Computed values

compound	space group	system	functional	remark	highest Γ-point phonon frequency [1/cm]	expt.
C	-	sheet, +4.8% uniaxial strain in its plane, at right angles to a shortest lattice vector, other dimensions held	DFT-PBE	without LO-TO splitting	1480	-
NbCoTe<sub>2</sub>	-	ultrathin sheet, in-plane ε<sub>xx</sub> = ε<sub>yy</sub> = +2%	MACE-MPA-0 (machine-learned potential)	without LO-TO splitting	244	-
V<sub>13</sub>Co<sub>3</sub>	P4/mmm, tetragonal	-	MACE-MPA-0 (machine-learned potential)	without LO-TO splitting	265	-
ordered Zr<sub>0.5</sub>Ti<sub>0.5</sub>O<sub>2</sub>	Cmmm, orthorhombic	-	DFT-PBE	without LO-TO splitting	761	Zr0.5Ti0.5O2 (zirconium titanate, Zr/Ti disordered, Pbcn): highest zone-centre phonon = 790 cm⁻¹ (powder, Raman spectroscopy)
barium iron tantalate	P4/mmm, tetragonal	-	PET-OMat-S (machine-learned potential)	without LO-TO splitting	688	-
ordered Hf<sub>0.25</sub>Zr<sub>0.25</sub>Ti<sub>0.5</sub>Si	Pm, monoclinic	-	SevenNet-l3i5 (machine-learned potential)	without LO-TO splitting	415	-
CrWN<sub>2</sub>	P-3m1, trigonal	-	PET-OMat-S (machine-learned potential)	without LO-TO splitting	608	-
Sb2Ga2PAs3	Pm	-	DFT-PBEsol	without LO-TO splitting	368	-
wurtzite mercury sulfide	-	-	DFT-PBEsol	without LO-TO splitting	284	HgS (cinnabar, P3121): highest zone-centre phonon = 347.6 cm⁻¹ (powder, Raman spectroscopy)
thorium diantimonide	P4/nmm, tetragonal	ε<sub>biax</sub> = -0.75% in the (110) plane	DFT (r2SCAN)	without LO-TO splitting	145	-
Hf<sub>3</sub>Si<sub>3</sub>N<sub>8</sub>	Pm, monoclinic	-	MACE-MPA-0 (machine-learned potential)	without LO-TO splitting	798	-
tetragonal lanthanum dicarbide	I4/mmm, tetragonal	-	DFT (r2SCAN)	without LO-TO splitting	1687	-
Mg2PCl	P-6m2	-	PET-MAD-S 1.6 (machine-learned potential)	without LO-TO splitting	348	-
WGeSi	I4mm	at 6 GPa	DFT-PBEsol	without LO-TO splitting	384	-
InAlPAs	P3m1	-	DFT-PBEsol	without LO-TO splitting	407	-
MgZn<sub>6</sub>O<sub>7</sub>	R3m, rhombohedral	-	SevenNet-0+D3(BJ) (machine-learned potential)	without LO-TO splitting	597	-
Ni<sub>2</sub>HgSi	P4/mmm, tetragonal	pressurized to 12 GPa	DFT-PBE	without LO-TO splitting	346	-
ordered Zr<sub>0.5</sub>Ti<sub>0.5</sub>SeTe	-	ultrathin sheet	DFT-PBE	without LO-TO splitting	270	-
ordered RbCl<sub>0.5</sub>Br<sub>0.5</sub>	P4/mmm, tetragonal	ε<sub>biax</sub> = +1.5% in the (001) plane	DFT-PBE	without LO-TO splitting	117	-
ordered Cd<sub>0.5</sub>Hg<sub>0.5</sub>S	R3m, rhombohedral	uniaxial strain ∥ [11-20]: +1%, transverse dimensions constant	WC	without LO-TO splitting	306	-
wurtzite aluminum arsenide	P6<sub>3</sub>mc, hexagonal	ε<sub>biax</sub> = -2% in the (10-10) plane	AM05	without LO-TO splitting	373	unstrained AlAs (zinc blende, F-43m): highest zone-centre phonon = 363 cm⁻¹ (Raman)
B2 ZrRu	Pm-3m, cubic	pressurized to 10 GPa	DFT-PBEsol	without LO-TO splitting	211	-
rock-salt BaTe	Fm-3m	-	MS2	without LO-TO splitting	93	-
Al<sub>3</sub>Ta<sub>3</sub>N<sub>8</sub>	Pm, monoclinic	-	PET-OMat-S+D3(BJ) (machine-learned potential)	without LO-TO splitting	936	-